Calculated properties

[WC] Nb7Co6 mu phase: calculated band-gap energy = 0.00 eV
[r²SCAN+D3(BJ)] orthorhombic I [Cmce]: calculated band-gap energy = 1.18 eV; vs expt.: band gap = 1.3 eV